{"formula": "NaGeN", "sg": "P63mc", "xc": "DFT-r2SCAN", "magnetic moment [μB/atom]": 0.00}
{"formula": "tetragonal Ba1 Be2 N2", "sg": "#140", "xc": "DFT-HSE06", "calculated band gap [eV]": 2.32}
{"formula": "tetragonal Lu2 O5 Se2 Ti2", "sg": "#139", "xc": "DFT-r2SCAN", "shear modulus [GPa]": 48, "Young's modulus [GPa]": 115}
{"formula": "Ba16Sr7HgU8O48", "sg": "I4/mmm", "xc": "DFT-HSE06", "formation energy [eV/atom]": -3.07}
{"formula": "Zr2IrPd2Cd2", "sg": "I4/mmm", "xc": "DFT-r2SCAN", "formation energy [eV/atom]": -0.59}
{"formula": "tetragonal Nd2 O7 Si2", "sg": "#92", "xc": "DFT-r2SCAN", "volume [Å³/atom]": 13.3, "expt.": "Nd2 O7 Si2 (P212121): volume 13.84 Å³/atom (diffraction)"}
{"formula": "monoclinic C3 Cr1 Hf2 V1", "sg": "#8", "xc": "DFT-r2SCAN", "shear modulus [GPa]": 147, "Young's modulus [GPa]": 355}
{"formula": "monoclinic Br1 Hf1 I1 N2 Zr1", "sg": "#6", "xc": "DFT-r2SCAN", "density [g/cm³]": 5.82, "energy above competing phases [meV/atom]": 5, "cohesive energy [eV/atom]": 5.81}
{"formula": "orthorhombic Co1 Fe1 Ti1", "sg": "#74", "xc": "DFT-r2SCAN", "spin polarisation of the current, negative for the minority spin [%]": 38, "lowest plasma frequency of any direction [eV]": 3.54, "highest plasma frequency of any direction [eV]": 3.78, "resistivity times mean free path [10⁻¹⁶ Ω m²]": 11.6, "resistivity times mean free path, along the best axis [10⁻¹⁶ Ω m²]": 10.6, "resistivity times mean free path, along the worst axis [10⁻¹⁶ Ω m²]": 13.3}
{"formula": "Mg3Ag8Be", "sg": "Amm2", "xc": "DFT-PBEsol", "magnetic moment [μB/atom]": 0.00}
{"formula": "tetragonal B1 Ni8 Zn8", "sg": "#139", "xc": "DFT-r2SCAN", "density [g/cm³]": 8.52, "energy above competing phases [meV/atom]": 63, "cohesive energy [eV/atom]": 3.42, "states at Fermi level [per eV per atom]": 0.33}
{"formula": "monoclinic N4 Si3", "sg": "#12", "xc": "DFT-r2SCAN", "density [g/cm³]": 3.06, "energy above competing phases [meV/atom]": 131, "cohesive energy [eV/atom]": 5.89, "expt.": "N4 Si3 (hexagonal): cohesive energy 5.93 eV per atom (atomization energy from thermochemical data at 298 K); N4 Si3 (β, P63/m): density 3.2 g/cm³ (whisker)"}
{"formula": "trigonal Nd2 O3", "sg": "#164", "case": "no spin", "xc": "DFT-r2SCAN", "density [g/cm³]": 7.22, "expt.": "Nd2 O3 (P-3m1): density 7.2 g/cm³"}
{"formula": "cubic Ba1 Bi3", "sg": "#221", "xc": "DFT-r2SCAN", "calculated band gap [eV]": 0.00}
{"formula": "cubic Ba2 Ca1 H6", "sg": "#225", "xc": "DFT-r2SCAN", "formation energy [eV/atom]": -0.46}
{"formula": "cubic Fe1 K1 O2", "sg": "#198", "xc": "DFT-PBEsol", "volume [Å³/atom]": 16.2, "expt.": "Fe1 K1 O2 (Pbca): volume 15.55 Å³/atom (diffraction)"}